Computed values

trigonal Cu<sub>3</sub>IBr<sub>2</sub> (P-3m1, trigonal)
functional: PBE
ΔH<sub>f</sub>: -0.08 eV/atom

cubic ScPb<sub>2</sub>TaO<sub>6</sub> (Fm-3m, cubic)
functional: r2SCAN+rVV10
remark: doubtful: it includes the strain energy of another functional's geometry
ΔH<sub>f</sub>: -2.66 eV/atom

rhombohedral RhCo<sub>3</sub> (R-3m, rhombohedral)
functional: AM05
remark: doubtful: it includes the strain energy of another functional's geometry
ΔH<sub>f</sub>: 0.11 eV/atom

monoclinic InGaAlAs<sub>3</sub> (Cm, monoclinic)
functional: WC
remark: doubtful: it includes the strain energy of another functional's geometry
ΔH<sub>f</sub>: -0.31 eV/atom

Gd2Fe17C (C2/m)
functional: PBE+U
ΔH<sub>f</sub>: -0.03 eV/atom

cubic Mo<sub>2</sub>Al (Fm-3m, cubic)
functional: LDA
remark: doubtful: it includes the strain energy of another functional's geometry
ΔH<sub>f</sub>: 0.96 eV/atom

tetragonal Mn<sub>6</sub>AgAlC<sub>2</sub> (P4/mmm, tetragonal)
functional: PET-OMat-S (machine-learned potential)
ΔH<sub>f</sub>: -0.10 eV/atom

Cd2Zn3S4Se (R3m)
functional: PBE
remark: doubtful: it includes the strain energy of another functional's geometry
ΔH<sub>f</sub>: -0.70 eV/atom

monoclinic CoAuTe<sub>4</sub> (P2<sub>1</sub>/c, monoclinic)
functional: r2SCAN
remark: doubtful: it includes the strain energy of another functional's geometry
ΔH<sub>f</sub>: -0.05 eV/atom

rhombohedral ordered Ga<sub>0.5</sub>Al<sub>0.5</sub>As<sub>0.5</sub>Sb<sub>0.5</sub> (R3m, rhombohedral)
functional: SevenNet-l3i5+D3(BJ) (machine-learned potential)
ΔH<sub>f</sub>: -0.23 eV/atom

orthorhombic CoPdGeSi (Pmn2<sub>1</sub>, orthorhombic)
functional: MACE-MPA-0 (machine-learned potential)
ΔH<sub>f</sub>: -0.38 eV/atom

cubic CaGa<sub>6</sub> (Pm-3m, cubic)
functional: r2SCAN
ΔH<sub>f</sub>: 0.14 eV/atom

Pt2Cu3Al5 (P4/mmm)
functional: SevenNet-l3i5 (machine-learned potential)
ΔH<sub>f</sub>: -0.53 eV/atom

tetragonal HfCoPtSi<sub>2</sub> (I-4m2, tetragonal)
functional: MACE-MPA-0 (machine-learned potential)
ΔH<sub>f</sub>: -0.79 eV/atom

ScGaN2 (P4/mmm)
functional: PBEsol
ΔH<sub>f</sub>: -1.07 eV/atom

rhombohedral aluminum carbide
functional: PBE+D3(BJ)
remark: doubtful: it includes the strain energy of another functional's geometry
ΔH<sub>f</sub>: -0.19 eV/atom
measured: formation enthalpy = -223.4 kJ/mol (powder, 298.15 K, oxygen bomb combustion calorimetry)

Si5C4Ge (Imm2)
functional: SCAN
remark: doubtful: it includes the strain energy of another functional's geometry
ΔH<sub>f</sub>: -0.02 eV/atom

monoclinic ordered SnSe<sub>0.25</sub>Te<sub>1.75</sub> (Pm, monoclinic)
functional: MACE-MPA-0 (machine-learned potential)
remark: doubtful: it includes the strain energy of another functional's geometry
ΔH<sub>f</sub>: -0.15 eV/atom

monoclinic RhPtAl<sub>2</sub> (C2/m, monoclinic)
functional: PET-OMat-S (machine-learned potential)
ΔH<sub>f</sub>: -0.77 eV/atom

trigonal TiCo<sub>6</sub>Pb<sub>3</sub>Si<sub>3</sub> (P3m1, trigonal)
functional: RPBE
remark: doubtful: it includes the strain energy of another functional's geometry
ΔH<sub>f</sub>: 0.19 eV/atom

Cd4Sb2Se (P-6m2)
functional: r2SCAN
ΔH<sub>f</sub>: -0.16 eV/atom

monoclinic ordered WGe<sub>0.5</sub>Si<sub>1.5</sub> (P2/m, monoclinic)
functional: r2SCAN
ΔH<sub>f</sub>: -0.18 eV/atom

hexagonal indium monosulfide (P6<sub>3</sub>/mmc, hexagonal), started as NiAs type
functional: PET-OMAD-S (machine-learned potential)
remark: doubtful: it includes the strain energy of another functional's geometry
ΔH<sub>f</sub>: -0.41 eV/atom
measured: InS (Pnnm): formation enthalpy = -138.1 kJ/mol (298.15 K)

tetragonal CaCr<sub>2</sub>PAs (I4mm, tetragonal)
functional: MACE-MPA-0 (machine-learned potential)
remark: doubtful: it relaxed to a cell whose proportions differ from the given one's by over 8%
ΔH<sub>f</sub>: -0.56 eV/atom